Computed values

compound, space group, case, theory, remark, result, experimental value
VMoN2(10-10) surface, P63/mmc, 4.8 Å thick film, DFT-r2SCAN, -, density of electronic states g(E) within roughly 0.2 eV on either side of the Fermi level 0.540 states/eV per atom, -
LaAg2, Fd-3m, -, DFT-PBEsol, doubtful, density of electronic states g(E) within roughly 0.4 eV on either side of the Fermi level 1.000 states/eV per atom, -
HfC, P63mc, "V_Hf^{×} defect (site 1 of 2), calculated in a cell of 32 atoms", MS2, -, calculated energy gap between occupied and unoccupied states 0.095 eV, -
Zn2Sn2GeO8, C2/m, -, MACE-MPA-0 (machine-learned potential), -, bulk elastic modulus 56 GPa, -
CaMnCoP2, I-4m2, "(100) surface, 7.6 Å film", PW91, doubtful, density of electronic states g(E) within roughly 0.2 eV on either side of the Fermi level 0.751 states/eV per atom, -
ordered In0.5Ga0.5Sb, Cm, -, PET-OMat-S (machine-learned potential), -, bulk elastic modulus 45 GPa, -
ordered Sn0.2Si0.3Ge0.5, C2, "C_Ge defect (site 2 of 3), doped with 10% carbon", r2SCAN+rVV10, -, calculated largest energy gap near the Fermi level 0.317 eV; calculated energy gap between occupied and unoccupied states 0.317 eV, -
ordered In0.5Al0.5Sb(11-20) surface, P3m1, 8.9 Å thick film, DFT-r2SCAN, -, surface energy γ 0.5 J m-2, -
orthorhombic CaTiO3, -, -, PET-MAD-S 1.6 (machine-learned potential), -, average volume per atom 11 Å^3/atom, volume 11.17 Å³/atom (diffraction)
AgScS2(11-20) surface, R3m, 7.5 Å thick film, DFT-HSE06, -, calculated band gap 2.9 eV, -
Ba2N(11-20) surface, R-3m, 10.1 Å thick film, DFT-PBEsol, -, density of electronic states g(E) within roughly 0.2 eV on either side of the Fermi level 0.386 states/eV per atom, -
double perovskite Sr2MgMoO6, I4/m, -, DFT-PBEsol, -, static relative permittivity 24, -